magnesium diselenite (No. 60) / DFT (PBEsol) / energy of formation -1.42 eV/atom
Li2Ga2AlGe (No. 1) / PET-OMat-S (machine-learned potential) / energy of formation -0.20 eV/atom
Ba2Sr2MoRuO8 (No. 38) / DFT (PBEsol) (remark: doubtful: it includes the strain energy of another functional's geometry) / energy of formation -2.40 eV/atom
PbSbAsO6 (No. 163) / DFT (r2SCAN) (remark: doubtful: it includes the strain energy of another functional's geometry) / energy of formation -1.52 eV/atom
BiSbSeTe2 (No. 160), nanosheet, thickness 1 layer / PBE+D3(BJ) / energy of formation -0.16 eV/atom
GaAlN2 (P4/mmm) / SevenNet-0+D3(BJ) (machine-learned potential) / energy of formation -0.83 eV/atom
shandite (Ni3Pb2S2) / SevenNet-0 (machine-learned potential) / energy of formation -0.32 eV/atom
chalcopyrite CuInSe2 (I-42d) / DFT-LDA (remark: doubtful: it includes the strain energy of another functional's geometry) / energy of formation -0.40 eV/atom; vs measured: formation enthalpy -0.52 eV/atom
cinnabar mercury telluride / DFT (PBE) / energy of formation -0.14 eV/atom; vs measured: HgTe (F-43m): formation enthalpy -7.6 kcal/mol (298 K)
CaZnBiF (P4/nmm) / PBEsol+D3(BJ) (remark: doubtful: it includes the strain energy of another functional's geometry) / energy of formation -1.62 eV/atom
InSc2GaAl2N6 (No. 8) / DFT (PBE) / energy of formation -1.00 eV/atom
Pt2GeSi (P21/m) / PET-OMAD-S (machine-learned potential) / energy of formation -0.63 eV/atom
Hf4TiSe10 (C2/m) / r2SCAN+D3(BJ) / energy of formation -1.51 eV/atom
silica (No. 20) / DFT-LDA / energy of formation -3.03 eV/atom; vs measured: SiO2 (P3121): formation enthalpy -910.9 kJ/mol (298 K, Kubaschewski thermochemical tables)
Be9Mg2Ga (No. 189) / DFT (r2SCAN) / energy of formation 0.36 eV/atom
TaMoCN (P3m1) / DFT (PBE) / energy of formation -0.43 eV/atom
Re3MoO12 (P4/mmm) / DFT (r2SCAN) (remark: doubtful: it includes the strain energy of another functional's geometry) / energy of formation -1.77 eV/atom
Mg2Zn3O5 (No. 44) / DFT (PBE) / energy of formation -1.89 eV/atom
BaSn5 (No. 191) / DFT (PBEsol) / energy of formation -0.37 eV/atom
Hf4ZrTiN4 (No. 6) / PET-MAD-S 1.6 (machine-learned potential) / energy of formation -1.57 eV/atom
WMoTe4 (No. 11) / DFT-LDA (remark: doubtful: it includes the strain energy of another functional's geometry) / energy of formation -0.20 eV/atom
SnCdTe2 (No. 166) / PBE+D3(BJ) (remark: doubtful: it includes the strain energy of another functional's geometry) / energy of formation -0.29 eV/atom
YTh3N4 (No. 221) / DFT (PBEsol) / energy of formation -1.71 eV/atom
Zr3Sn3N8 (R-3m) / DFT-LDA (remark: doubtful: it includes the strain energy of another functional's geometry) / energy of formation -0.95 eV/atom
C49 zirconium disilicide / DFT (PBE) (remark: doubtful: it includes the strain energy of another functional's geometry) / energy of formation -0.67 eV/atom; vs measured: formation enthalpy -162 kJ/mol
La2Sc8AlInN12 (C2/m) / DFT (PBEsol) / energy of formation -1.58 eV/atom
Ga3TeSe2 (No. 8), nanosheet, thickness 1 layer / PET-MAD-S 1.6+D3(BJ) (machine-learned potential) / energy of formation -0.54 eV/atom
AgAl (No. 164) / WC (remark: doubtful: it includes the strain energy of another functional's geometry) / energy of formation -0.03 eV/atom
HfZrCN (R3m) / vdW-DF (remark: doubtful: it includes the strain energy of another functional's geometry) / energy of formation -1.56 eV/atom
Hf2ZrW3N6 (P3) / DFT (PBE) / energy of formation -1.01 eV/atom
Ag2P2Te5S (C2) / PET-OMat-S (machine-learned potential) (remark: doubtful: it relaxed to a cell whose proportions differ from the given one's by over 8%) / energy of formation 0.04 eV/atom
Pr2Ni2I (No. 194) / PET-OMat-S (machine-learned potential) / energy of formation -0.72 eV/atom